First-principles data

Cu2ZnSiS4 [Fmm2] by DFT (PBEsol) → volume 18 Å^3/atom [experimental value: Cu2ZnSiS4 (Pmn21): volume = 18.26 Å³/atom (296 K, diffraction)]
Mg₃WO₆ [P2₁/c] by PET-OMat-S+D3(BJ) (machine-learned potential) → volume 10 Å^3/atom
ordered ZnSi₀.₂₅Ge₀.₇₅O₃ [Cm] by DFT (r2SCAN) → volume 13 Å^3/atom
Hf₂RePt [Cmmm] by PET-OMat-S (machine-learned potential) → volume 18 Å^3/atom
Fe₂CoPdNi₂ [C2/m] by DFT (PBEsol) → volume 12 Å^3/atom
YScAlN3 [Cm] by hybrid DFT (HSE06) → volume 12 Å^3/atom
Si4C [R-3m] by MEAM (force field) → volume 16 Å^3/atom
Y₆Cu₄AgAu [I4/mmm] by hybrid DFT (HSE06) → volume 22 Å^3/atom
t-HfO₂ by SevenNet-l3i5 (machine-learned potential) → volume 11 Å^3/atom [experimental value: HfO2 (P21/c): volume = 11.53 Å³/atom (diffraction)]
BaPd₂Al₅ [Immm] by DFT (PBEsol) → volume 19 Å^3/atom
KTaN₂ [I4̄2d] by DFT (PBEsol) → volume 18 Å^3/atom
Bi₃Sb₂Se₂ [P1̄] by PET-MAD-S 1.6 (machine-learned potential) → volume 32 Å^3/atom
CdAl₄SbAs₃Se [Pm] by DFT (PBEsol) → volume 25 Å^3/atom
Ti₄NbCN₄ [I4/mmm] by DFT (PBEsol) → volume 10 Å^3/atom
LaLiIn₅ [P4/mmm] by DFT (r2SCAN) → volume 25 Å^3/atom
Fe6ZnGe [P4/mmm] by DFT (r2SCAN) → volume 12 Å^3/atom
GaAl₂P₃ [P31m] by PET-OMat-S (machine-learned potential) → volume 21 Å^3/atom
ScMnGe [P4/nmm] by DFT (r2SCAN) (remark: doubtful) → volume 18 Å^3/atom
MnFeGe [Cmcm] by SevenNet-0 (machine-learned potential) → volume 12 Å^3/atom
La₂Cu₄GeSbP₂ [I2₁2₁2₁] by hybrid DFT (HSE06) → volume 18 Å^3/atom
Ba₃EuH₄Cl₄ [I4mm] by hybrid DFT (HSE06) → volume 22 Å^3/atom
Li6Ac2As3P [Cm] by r2SCAN+D3(BJ)-ATM → volume 20 Å^3/atom
BaMg2N2O8 [P-3] by DFT (r2SCAN) → volume 13 Å^3/atom
In₂CrO₆ [I4̄2m] by DFT (r2SCAN) → volume 12 Å^3/atom